r2SCAN+rVV10 predicts that rhombohedral KNbO3 (R3m) (at 4 GPa) has a volume of 12.5 Å³ per atom. Measurements on KNbO3 (P4mm) at ambient pressure find a volume of 12.98 Å³/atom (diffraction). LDA predicts that CaMgO$_{2}$ (P4/mmm) (remark: doubtful: it includes the strain energy of another functional's geometry) has an energy of mixing ΔE$_{mix}$ (reference states: CaO and MgO, both in space group Fm$\bar{3}$m) of 147.6 meV per atom. HSE06 predicts that MgZnTe2 (P-4m2) has a calculated direct band gap of 2.490 eV. PET-OMAD-S (machine-learned potential) gives BaAlSiH (P3m1) a bulk modulus of 49 GPa.